Computed values

## trigonal MnOTeZn (space group P3m1, No. 156)
PBE results
cell volume per atom: 21 A^3/atom

## monoclinic Cd3SSe2 (space group Cm, No. 8)
PBEsol results
cell volume per atom: 27 A^3/atom

## PtTe2 (space group P-3m1)
CHGNet 0.3.0 (machine-learned potential) results
remark: doubtful: it relaxed to a cell whose proportions differ from the given one's by over 8%
cell volume per atom: 26 A^3/atom
measured: volume = 24.43 Å³/atom (diffraction)

## monoclinic ReS6W2 (space group Cm, No. 8)
PBE+D3(BJ) results
cell volume per atom: 17 A^3/atom

## monoclinic NiSi4Ti2W (space group Pm, No. 6)
PBE results
cell volume per atom: 14 A^3/atom

## tetragonal GeO2 (germanium dioxide) (space group I4/mmm, No. 139)
LDA results
cell volume per atom: 13 A^3/atom
measured: GeO2 (P42/mnm): volume = 9.26 Å³/atom (diffraction)

## hexagonal Co2Pd (space group P6_3/mmc, No. 194)
MEAM (force field) results
cell volume per atom: 13 A^3/atom

## triclinic Al5C2Ga3O8 (space group P1, No. 1)
MACE-MPA-0 (machine-learned potential) results
cell volume per atom: 13 A^3/atom

## tetragonal AlSe2Tl (space group I4/mcm, No. 140)
PBEsol results
cell volume per atom: 25 A^3/atom

## cubic strontium zirconate (space group Pm-3m, No. 221)
r2SCAN results
cell volume per atom: 14 A^3/atom
measured: SrZrO3 (Pnma): volume = 13.79 Å³/atom (diffraction)

## cubic MgSr (space group Pm-3m, No. 221)
PET-OMAD-S (machine-learned potential) results
cell volume per atom: 35 A^3/atom

## trigonal AlN3Sc2 (space group P-3m1, No. 164)
PBE results
cell volume per atom: 10 A^3/atom

## monoclinic CoFe2MnNi2Pt2 (space group C2/m, No. 12)
MACE-MPA-0 (machine-learned potential) results
cell volume per atom: 13 A^3/atom

## orthorhombic AsPTa2 (space group Imm2, No. 44)
SevenNet-0 (machine-learned potential) results
cell volume per atom: 17 A^3/atom

## monoclinic HfZrO4 (HZO) (space group P2_1/m, No. 11)
CHGNet 0.3.0 (machine-learned potential) results
cell volume per atom: 12 A^3/atom

## zinc-blende BP (space group F-43m)
PBE+rVV10L results
cell volume per atom: 12 A^3/atom
measured: volume = 11.77 Å³/atom (diffraction)

## orthorhombic Al2AsInP2 (space group Imm2, No. 44)
PBEsol results
cell volume per atom: 23 A^3/atom

## rhombohedral CaPbS2 (space group R-3m, No. 166)
PET-OMAD-S (machine-learned potential) results
cell volume per atom: 24 A^3/atom

## HfZr2N3 (space group P-3m1)
PBEsol results
cell volume per atom: 12 A^3/atom

## chalcopyrite copper indium diselenide (space group I-42d, No. 122)
PET-MAD-S 1.6 (machine-learned potential) results
cell volume per atom: 25 A^3/atom
measured: volume = 24.24 Å³/atom (diffraction)

## orthorhombic YbH2 (ytterbium dihydride) (space group Pnma, No. 62)
PBEsol results
cell volume per atom: 11 A^3/atom
measured: volume = 11.84 Å³/atom (diffraction)

## rhombohedral CdZrO3 (cadmium zirconate) (space group R3c, No. 161)
MACE-MPA-0 (machine-learned potential) results
cell volume per atom: 14 A^3/atom

## Ti6CSi2 (space group P-62m)
PET-OMat-S (machine-learned potential) results
cell volume per atom: 14 A^3/atom

## Ca2TiRuO6 (space group P4/mmm)
MACE-MPA-0 (machine-learned potential) results
cell volume per atom: 12 A^3/atom